## UAsTe (P4/nmm), +4.5% biaxial strain in the (001) plane
GGA-PBEsol results
cell volume per atom: 25 Å³/atom
experiment: unstrained UAsTe (P4/nmm): volume = 25.36 Å³/atom (diffraction)